Simulation summary

Sr3Ti2GeO9 (P-3m1, trigonal) by HISS => theoretical energy gap 4.7 eV
InAlNSb (P3m1) by r²SCAN => ρ_calc 5.343 g/cm3, ⟨dNN⟩ 2.156 Å, cell length a 3.901 Å, lattice constant c 6.545 Å, average of the 4 shortest interatomic distances from the N site 2.206 Å
NaGaO2 (I-42d, tetragonal), -1% (100) biaxial strain by r²SCAN => lattice constant c 7.591 Å, ρ_calc 4.088 g/cm3, ⟨dNN⟩ 1.962 Å, minimum distance from Ga to its nearest neighbors 1.844 Å, longest Ga–X distance (X = first-shell neighbor) 1.848 Å, εzz (z normal to the (100) plane) 0.734 %; vs measured: unstrained NaGaO2 (β-NaFeO2 type, Pna21): density 3.91 g/cm³
Cs2SN2 (R-3m, rhombohedral) by LDA => electron band mass 0.79 m₀
tetragonal GeO2, strained +4.5% in shear between [001] and [100] by rigid-ion Morse (force field) => E_strain 10.04 meV atom⁻¹, shear component of the stress tensor 7.590 GPa
YNi2Cu4 (I4/mmm, tetragonal), cell parameters taken from YNi2Zn4 by r2SCAN+rVV10 => N(E) within ~0.2 eV of EF 0.498 states/eV per atom
IrB (P6_3/mmc, hexagonal) by PET-OMat-S (machine-learned potential) => lowest zone-centre optic mode frequency (negative when imaginary) 145.3 cm^-1
vacancy-ordered double perovskite Rb2SnCl6 (Fm-3m), -1% uniaxial strain along [001] by r²SCAN => theoretical energy gap 3.0 eV; vs measured: unstrained Rb2SnCl6 (Fm-3m): optical gap 4.42 eV (powder, diffuse reflectance)
Zr3SeS5 (R3, rhombohedral), +0.5% (0001) biaxial strain by HSE06+D3 => mean atomic volume 24 Å³/atom
BiSbAlS4Br (Cm, monoclinic), -2.4% biaxial strain in (001), no Poisson relaxation by HSE06+D3(BJ) => lowest zone-centre optic mode frequency (negative when imaginary) 62.36 cm^-1
EuMoCoP2 (I-4m2), on the lattice of EuFeCoP2 by MACE-MPA-0 (machine-learned potential) => lowest zone-centre optic mode frequency (negative when imaginary) 123.9 cm^-1
Sr2Zn2Al (Immm, orthorhombic) by LDA (remark: doubtful: it includes the strain energy of another functional's geometry) => formation energy -0.2 eV atom⁻¹
Ba2ScZrO6 (C2/m, monoclinic), cell parameters taken from Ba2YZrO6 by GGA-PBEsol => lowest zone-centre optic mode frequency (negative when imaginary) 70.56 cm^-1
CaLaIrCu (Amm2, orthorhombic) by GGA-PBEsol => mean atomic volume 23 Å³/atom
RbScO2 (P6_3/mmc, hexagonal), pressurized to 6 GPa by r2SCAN+D3(BJ)-ATM => theoretical lowest direct band-gap energy E_dir 4.496 eV
Y2ZrN3 (P-3m1) by LDA => N(E) within ~0.2 eV of EF 0.187 states/eV per atom
RbAlSe2 (R-3m, rhombohedral) by PET-OMat-S (machine-learned potential) (remark: without LO-TO splitting) => top zone-centre optical mode 342 cm^-1
BaMnSn (P4/nmm) by PET-OMat-S (machine-learned potential) => elastic Debye temperature θD 174.2 K
RbCdTlCl6 (P312), on the lattice of CsCdTlCl6 by r²SCAN (remark: without LO-TO splitting) => top zone-centre optical mode 239 cm^-1
Al2TaNbO8 (Immm) by r²SCAN => electron band mass 0.94 m₀
Mg2CoZn2Hg (C2/m) by r²SCAN => lowest zone-centre optic mode frequency (negative when imaginary) 50.62 cm^-1
Mg2SiO4 (Fd-3m), +2% biaxial strain in the (110) plane by SCAN+rVV10 => mean atomic volume 10 Å³/atom; vs measured: unstrained Mg2SiO4 (Fd-3m): volume 9.36 Å³/atom (diffraction)
LiAcPH (P4/nmm, tetragonal) by SevenNet-0 (machine-learned potential) => formation energy -0.9 eV atom⁻¹
CaBiO3 (R3, rhombohedral) by r²SCAN => ⟨ε∞⟩ 4.715, long-wavelength index of refraction (isotropic average) 2.171, birefringence n∥ − n⊥ relative to the optic axis 0.013
CsNa2Bi (Fm-3m, cubic), cell parameters taken from CsNa2Sb by HSE => ⟨dNN⟩ 3.494 Å, average of the 8 shortest interatomic distances from the Bi site 3.494 Å
AuPSe4 (P-1, triclinic) by r2SCAN+rVV10+SOC => theoretical energy gap 1.1 eV
Ta3AlC (Cmcm, orthorhombic) by HSE => theoretical energy gap 0.0 eV
Ti3Cu (Fm-3m, cubic) by LDA (remark: doubtful) => mean atomic volume 14 Å³/atom; vs measured: Ti3Cu (P4/mmm): volume 15.53 Å³/atom (diffraction)
SrCa2SSe2 (Immm, orthorhombic), -3.6% (001) biaxial strain by PET-MAD-S 1.6 (machine-learned potential) (remark: without LO-TO splitting) => top zone-centre optical mode 268 cm^-1
CaSb2TiO6 (R3, rhombohedral) by r²SCAN (remark: doubtful: two programs disagree under PBEsol) => lattice constant c 15.48 Å
Ca2Zr3O8 (C2/m, monoclinic) by HSE => elastic Debye temperature θD 479.1 K
Ru7Ir (Cmm2, orthorhombic) by GGA-PBEsol (remark: without LO-TO splitting) => top zone-centre optical mode 262 cm^-1